ordered CaZr0.5Ti0.5O3 (P4/mmm, no. 123) / PBEsol / calculated minimum direct band gap: 1.914 eV
HfGeO4 (Cmmm, no. 65), constrained to the TiGeO4 lattice / r2SCAN / calculated minimum direct band gap: 2.667 eV
cubic CsPbBr3 (Pm-3m), +1.5% biaxial strain in the (001) plane, other dimensions held / GW (G0W0@PBE) / calculated minimum direct band gap: 2.316 eV
Ti2PbBaO6 (Amm2, no. 38) / GW (G0W0@PBE) / calculated minimum direct band gap: 3.612 eV
KBiO2 (R-3m) / PBEsol0 / calculated minimum direct band gap: 3.377 eV
Ge3C5 (Cm, no. 8), under 3 GPa pressure / TASK (remark: doubtful: the gap is so narrow that the bands may be crossed or inverted) / calculated minimum direct band gap: 0.038 eV
Sn2SiGeO8 (Imm2) / HSE03 / calculated minimum direct band gap: 3.366 eV
InGa2PAs2 (Imm2) / PBEsol / calculated minimum direct band gap: 0.282 eV
ordered Sn0.5Si0.5O2 (F-43m, no. 216), under 0.5 GPa pressure / RPBE / calculated minimum direct band gap: 3.109 eV
Ga6P5As (Pmm2, no. 25), (100) plane strained biaxially by +1.6% / PBE / calculated minimum direct band gap: 0.938 eV
moschelite (HgI) (I4/mmm) / LDA / calculated minimum direct band gap: 1.873 eV
Zr2LaKO6 (I-42m, no. 121), (001) biaxial strain, ε_∥ = -3.6%, ε_⊥ = 0 / r2SCAN / calculated minimum direct band gap: 4.552 eV
MgGeO3 (R32, no. 155), (11-20) plane strained biaxially by +0.8% / HSE06@PBE / calculated minimum direct band gap: 4.798 eV; vs observed: unstrained MgGeO3 (Pbca): optical gap = 5.68 eV (polycrystal, 295 K, diffuse reflectance)
ordered In0.75Ga0.25Se0.75S0.25 (P3m1, no. 156), (0001) plane strained biaxially by +1.2% / HSE06@PBE / calculated minimum direct band gap: 0.759 eV
AlPO4 (I-4, no. 82), (001) plane strained biaxially by -1.5% / HSE06@PBE / calculated minimum direct band gap: 7.744 eV
NaBiHf2O6 (P4mm) / r2SCAN / calculated minimum direct band gap: 3.354 eV